First-principles data

## VCoSi (F-43m)
GW (G0W0 from PBE) results
calculated direct band gap: 1.698 eV

## Pt1 S1 Se1 (P3m1, no. 156), -2% uniaxial deformation along [1$\bar{1}$00]
PBE+D3(BJ) results
lattice constant a: 3.627 Å
length of lattice vector c: 19.07 Å
density ρ: 9.239 g cm⁻³
nearest-neighbor distance averaged over all atoms: 2.441 Å
shortest bond length from S to its first coordination sphere: 2.400 Å
longest S–neighbour distance in the first coordination sphere: 2.428 Å

## As1 Ba1 Fe2 P1 (I4mm, no. 107), biaxially strained by -3% in the (110) plane
SCAN results
near-Fermi-level density of states (DOS, window half-width ≈ 0.2 eV): 0.524 states/eV per atom
strain energy E$_{s}$: 22.30 meV atom⁻¹
average in-plane stress (σ$_{xx}$ + σ$_{yy}$)/2 (tensile > 0): -6.662 GPa

## Cu1 O4 Sn1 Sr1 (I4mm, no. 107)
WC results
remark: doubtful: it includes the strain energy of another functional's geometry
formation energy: -1.5 eV atom⁻¹

## low quartz (silicon(IV) oxide), biaxially strained by -1.5% in the (0001) plane
DFT-PBE results
lattice constant a: 4.954 Å
length of lattice vector c: 5.533 Å
density ρ: 2.545 g cm⁻³
nearest-neighbor distance averaged over all atoms: 1.625 Å
shortest bond length from O to its first coordination sphere: 1.625 Å
longest O–neighbour distance in the first coordination sphere: 1.629 Å
lab value: unstrained SiO2 (quartz, P3121): a = 4.913, c = 5.405 Å (298 K); unstrained SiO2 (α-quartz (low quartz), P3121): density = 2.65 g/cm³

## Ag1 Au2 Sn1 (P$\bar{6}$m2, no. 187), biaxially strained by -1% in the (0001) plane
LAK results
calculated E$_{g}$: 0.0 eV

## proustite (silver orthothioarsenite), +3% uniaxial deformation along [0001]
DFT-PBEsol results
lattice constant a: 10.51 Å
length of lattice vector c: 9.045 Å
density ρ: 5.692 g cm⁻³
nearest-neighbor distance averaged over all atoms: 2.346 Å
shortest bond length from As to its first coordination sphere: 2.301 Å
longest As–neighbour distance in the first coordination sphere: 2.301 Å
lab value: unstrained Ag3AsS3 (proustite, R3c): a = 10.76, c = 8.66 Å, density = 5.57 g/cm³

## ThCr2Si2-type BaRu$_{2}$As$_{2}$, -2.25% biaxial (001) strain at constant perpendicular cell length
DFT-PBE results
calculated E$_{g}$: 0.0 eV
lab value: unstrained BaRu2As2 (I4/mmm): band gap = 0 eV (a metal, no gap)

## Al3 As1 Ga3 P5 (P1, no. 1), external pressure of 1.5 GPa
HSE06@PBE results
calculated E$_{g}$: 2.2 eV

## iron metagermanate (C2/c, no. 15), biaxially strained by -1.5% in the (001) plane
PET-OMat-S (machine-learned potential) results
remark: doubtful: it relaxed to a cell whose proportions differ from the given one's by over 8%
strain energy E$_{s}$: 3.037 meV atom⁻¹
average in-plane stress (σ$_{xx}$ + σ$_{yy}$)/2 (tensile > 0): -2.701 GPa

## Ni2PCl (P-4m2)
DFT-PBE results
formation energy: -0.2 eV atom⁻¹

## BaSrZr2O6 (Pmm2), +1.5% biaxial strain in the (001) plane, other dimensions held
HSEsol results
calculated direct band gap: 4.931 eV

## hafnium titanate (P$\bar{4}$m2, no. 115), external pressure of 3 GPa
DFT-r2SCAN results
remark: doubtful
effective mass of electrons: 1.17 m_e

## Si5GeN8 (Pm)
PET-MAD-S 1.6 (machine-learned potential) results
mean atomic volume: 11 Å^3/atom

## Hf5 N8 Zr3 (Cm, no. 8), uniaxial ε_[010] = -3%, ε$_{⊥}$ = 0
PET-OMAD-S (machine-learned potential) results
strain energy E$_{s}$: 15.14 meV atom⁻¹
uniaxial stress (+ tensile, − compressive): -14.47 GPa

## MoReTe4 (P-6m2)
rev-vdW-DF2 results
mean atomic volume: 25 Å^3/atom